Calculated properties

HgTe (mercury telluride) (space group No. 216), (110) face, film thickness 6.9 Å | PW91 | ionisation energy: 4.82 eV [observed: HgTe (F-43m): ionisation energy 5.5 eV (photoelectric threshold)]
NaMgAs (space group No. 129), (100) face, film thickness 10.9 Å | HSE06@PBE | ionisation energy: 4.62 eV
ordered ZrSe1.5S0.5, 2D form | HSE06@PBE | ionisation energy: 6.22 eV
RuSeTe (space group No. 31), (100) face, film thickness 7.9 Å | DFT (r2SCAN) | ionisation energy: 4.95 eV
stishovite (SiO2) (space group P42/mnm), (001) surface, 8.1 Å film | HSE06@PBE | ionisation energy: 8.27 eV [observed: SiO2 (amorphous): ionisation energy 9.4 eV]
InS, sheet | DFT-LDA | ionisation energy: 6.55 eV
Ge4Te3Se, sheet | DFT (PBEsol) | ionisation energy: 4.22 eV
Cd2AsI (space group No. 160), (11-20) face, film thickness 9.0 Å | DFT (PBE) | ionisation energy: 5.14 eV
SnPb2SeTe2 (space group P-3m1), (10-10) surface, 15.4 Å film | hybrid DFT (HSE06) | ionisation energy: 4.58 eV
CuAlI4 (space group C2/m), sheet, 1 layer | PBE+D3(BJ) | ionisation energy: 4.69 eV
CdZnSe2 (space group P3m1), (11-20) surface, 6.2 Å film | DFT (PBE) | ionisation energy: 5.83 eV
GaS (gallium(II) sulfide) (space group No. 160), 2D form, layer count 2 | r²SCAN+D3(BJ) | ionisation energy: 6.21 eV [observed: GaS (P63/mmc): ionisation energy 6.5 eV]
Ga2AlP3 (space group No. 156), (11-20) face, film thickness 3.9 Å | DFT-LDA | ionisation energy: 5.92 eV
hexagonal zinc sulfide, (11-20) face, film thickness 7.7 Å | HSE06@PBE | ionisation energy: 7.05 eV [observed: ZnS (phase not stated): ionisation energy 7.5 eV]
monoclinic gallium(III) sulfide, (010) face, film thickness 9.5 Å | DFT-LDA | ionisation energy: 6.31 eV
ordered Sc0.8Al0.2N (space group No. 139), (110) face, film thickness 4.5 Å | DFT (PBE) | ionisation energy: 3.46 eV
ilmenite lithium niobate, (0001) face, film thickness 18.5 Å | DFT-LDA | ionisation energy: 7.00 eV
zinc-blende Si0.5Ge0.5, (110) face, H-terminated 7.8 Å slab | DFT (PBEsol) | ionisation energy: 4.56 eV
GeSiO4 (space group P-421m), (100) surface, 8.6 Å film | SCAN | ionisation energy: 8.87 eV
CuAlTe2 (space group I-42d), (110) surface, 10.8 Å film | MS2 | ionisation energy: 5.17 eV
InP (indium phosphide), (110) thin film, ca. 12 Å thick | DFT (PBE) | ionisation energy: 5.16 eV
NaInSe2 (space group R-3m), (11-20) surface, 7.9 Å film | DFT-LDA | ionisation energy: 5.64 eV
ordered Hf0.5Ti0.5O2, (100) thin film, thickness ≈ 8 Å, S substituted for the outermost O | hybrid DFT (HSE06) | ionisation energy: 8.22 eV
sphalerite zinc selenide, (110) face, film thickness 15.9 Å | DFT (PBEsol) | ionisation energy: 5.65 eV [observed: ionisation energy 6.82 eV ((110) face)]